DFT results

| Crystal | Space group | System | Theory | Theoretical lowest direct bandgap [eV] | observed |
|---|---|---|---|---|---|
| TiSi2C3 | I-4m2 | - | HSEsol | 1.640 | - |
| AlSrSiH | P3m1 | (0001) biaxial strain, ε∥ = -2.25%, ε⊥ = 0 | GW (G0W0@PBE) | 1.796 | - |
| zinc-blende AlAs | F-43m | +1.5% uniaxial strain along [110] | AM05 | 1.841 | unstrained AlAs (zincblende, F-43m): smallest direct gap 3.02 eV (300 K) |
| SiGe | Pmma | (001) biaxial strain, ε∥ = -1.5%, ε⊥ = 0 | HSE | 1.196 | - |
| B2AsSb | R3m | under 8 GPa pressure | HSE06@PBE | 2.502 | - |
| defect chalcopyrite zinc gallium sulfide | - | - | HSE06@PBE | 3.527 | - |
| antifluorite disodium sulfide | Fm-3m | (001) plane strained biaxially by -2% | GW (G0W0@PBE) | 4.307 | - |
| In2GaN3 | P-3m1 | on the lattice of Sc2GaN3 | GW (G0W0@PBE) | 2.200 | - |
| Zn2MgO3 | I4/mmm | ε_[001] = -0.75%, uniaxial | LDA | 3.026 | Zn2MgO3 (alloy, P63mc): band gap 3.99 eV (film, optical transmission) |
| HfNiSi | F-43m | at 4 GPa | HSE | 1.571 | - |
| GaBP2 | P3m1 | under 3 GPa pressure | GW (G0W0@PBE) | 1.852 | - |
| CuLi2Sb | F-43m | ε_[111] = +1%, uniaxial | PBE0 | 2.186 | - |